First-principles data

Formula, Space group, System, Functional, Remark, Result, measured
MgGeO3, R-3, on the lattice of MgTiO3, PET-OMat-S (machine-learned potential), -, C44 59.82 GPa; ν (Hill average) 0.253; isotropic aggregate VP 7.198 km/s; vt (polycrystal) 4.138 km/s; ΘD (elastic) 623.8 K, "unstrained MgGeO3 (ilmenite structure, R-3): longitudinal speed of sound = 7.97 km/s (polycrystal), transverse speed of sound = 4.21 km/s (polycrystal)"
Cs3YI3Br3, R3m, at 1 GPa, PBEsol, -, V/N 46 A^3/atom, -
Al3Co, No. 221, -1.5% uniaxial strain along [111], PBEsol, without LO-TO splitting, highest Γ-point phonon frequency 419 cm^-1, -
ordered VW0.5Mo0.5Te4, No. 25, -1.5% biaxial strain in the (010) plane, PBEsol, doubtful, electronic DOS in a window of about ±0.4 eV centered on the Fermi energy 0.552 states/eV per atom, -
ordered W0.5Mo0.5O2, -, two-dimensional (2D) nanosheet, optB88-vdW, -, conduction band minimum below the vacuum level 5.8 eV, -
CdHgTe3Zn, No. 8, -, HSE06@PBE, -, calculated direct band gap 0.999 eV, -
AlGa5N6, No. 156, +1% uniaxial strain along [11-20], MACE-MPA-0 (machine-learned potential), -, E_strain 0.963 meV per atom; stress along the uniaxial loading direction (positive for tension) 2.680 GPa, -
CoNi2Si6, No. 71, -0.5% biaxial strain in the (001) plane, MACE-MPA-0 (machine-learned potential), -, "E_strain 0.606 meV per atom; average in-plane normal stress (+ tensile, − compressive) -1.478 GPa", -
CSi3, No. 156, -, SevenNet-0 (machine-learned potential), -, V/N 14 A^3/atom, -
wurtzite AlP, P63mc, at 4 GPa, GW (G0W0 from PBE), -, calculated direct band gap 3.464 eV, "AlP (zincblende, F-43m) at ambient pressure: smallest direct gap = 3.62 eV (298 K)"
Fe3Si, No. 221, -, PBE, -, electronic DOS in a window of about ±0.2 eV centered on the Fermi energy 0.745 states/eV per atom; mean magnitude of the group velocity on the Fermi surface 2.395 10⁵ m/s; degree of spin polarisation around EF -63.67 %; maximum spin magnetic moment on a single atom 2.114 Bohr magnetons, "Fe3Si (DO3 ordered, Fm-3m): ordered moment = 1.35 μB (for Fe, polarized neutron diffraction)"
ScInN2, P4/mmm, +2% uniaxial strain along [001], PBEsol, -, calculated band gap 0.5 eV, -
O2PdZn, No. 53, -1% biaxial strain in the (010) plane, PBE, -, conduction-band effective mass 0.53 m0, -
AuF6Na2Sc, No. 225, -, PET-MAD-S 1.6 (machine-learned potential), -, lowest optical-branch frequency at the BZ center (negative for an imaginary mode) -145.2 cm^-1, -
antifluorite Mg2Sn, Fm-3m, at 8 GPa, r2SCAN0, -, calculated direct band gap 3.660 eV, Mg2Sn (Fm-3m) at ambient pressure: smallest direct gap = 1.2 eV
CoAl2O4, Fd-3m, "+3.6% biaxial strain in the (001) plane, other dimensions held", rigid-ion Morse (force field), without LO-TO splitting, highest Γ-point phonon frequency 863 cm^-1, "unstrained CoAl2O4 (Fd-3m): highest zone-centre phonon = 751 cm⁻¹ (powder, Raman)"
ZnSiAsSb, R3m, "+1% biaxial strain in the (0001) plane, other dimensions held", PBE, -, mean nearest-neighbor separation 2.540 Å; shortest As–X distance (X in the first shell) 2.513 Å; d_max from As to its first coordination shell 2.583 Å, -
Sb2SnTe4, -, "two-dimensional (2D) nanosheet, +0.8% biaxial strain in its plane", r2SCAN, -, conduction band minimum below the vacuum level 4.4 eV, -
GaP3Sb2, No. 44, on the lattice of In2GaP3, r2SCAN, -, electronic DOS in a window of about ±0.2 eV centered on the Fermi energy 0.464 states/eV per atom, -
orthorhombic CoSb2, -, -, PBEsol, -, formation energy from the elements -0.2 eV/atom, "CoSb2 (P21/c): formation enthalpy = -54 kJ/mol, or -0.187 eV/atom (298 K)"
ordered TiS1.5Se0.5, No. 156, -, PBE+D3(BJ), -, electronic DOS in a window of about ±0.2 eV centered on the Fermi energy 0.219 states/eV per atom; arithmetic mean of the Voigt and Reuss shear moduli 33.02 GPa; E_Hill 79.05 GPa; C11 136.9 GPa; C12 27.61 GPa; C13 13.19 GPa, -
NbSiC2, P3m1, -, MACE-MPA-0 (machine-learned potential), -, C11 240.7 GPa; C12 113.2 GPa; C13 104.8 GPa; C33 245.7 GPa; C44 -45.72 GPa, -
AlCdPtSc, No. 216, -, PBEsol+SOC, -, electronic DOS in a window of about ±0.2 eV centered on the Fermi energy 0.464 states/eV per atom; mean magnitude of the group velocity on the Fermi surface 4.766 10⁵ m/s, -
CoCu, No. 227, -, LDA, -, calculated band gap 0.0 eV, -
GeIrMo, No. 129, -, PBE, -, electronic DOS in a window of about ±0.2 eV centered on the Fermi energy 0.849 states/eV per atom, -
CuPt-ordered In0.5Ga0.5P, -, "-3.6% biaxial strain in the (10-10) plane, other dimensions held", PBE, -, calculated band gap 0.7 eV, "unstrained In0.5Ga0.5P (CuPt-ordered, R3m): band gap = 1.8 eV (298 K, approximate, spontaneously ordered sample)"
fluorite O2Pr, -, at 12 GPa, LDA, -, electronic DOS in a window of about ±0.2 eV centered on the Fermi energy 2.568 states/eV per atom; mean magnitude of the group velocity on the Fermi surface 0.445 10⁵ m/s; degree of spin polarisation around EF 100 %; maximum spin magnetic moment on a single atom 1.105 Bohr magnetons, "O2Pr (Fm-3m) at ambient pressure: ordered moment = 0.6 μB (for Pr, low temperature, approximate value)"
GaSc2AlB2N6, Cm, +2% uniaxial strain along [100], PBE, -, d_max from Sc to its first coordination shell 2.594 Å; mean ε_trans -0.469 %, -
MoS4Sn, No. 187, -, r2SCAN+rVV10, -, calculated band gap 0.2 eV, -
WZrGe2Si2, Amm2, -, PET-OMAD-S (machine-learned potential), -, V/N 15 A^3/atom, -
monoclinic Ge2In2O7, -, -1.6% uniaxial strain along [100], PBE, -, hole conductivity effective mass (directional harmonic mean) 1.432 m0; E_strain 1.372 meV per atom; stress along the uniaxial loading direction (positive for tension) -1.891 GPa, -
N4Si2Sn, No. 74, -, GFN1-xTB (tight binding), without LO-TO splitting, highest Γ-point phonon frequency 792 cm^-1, -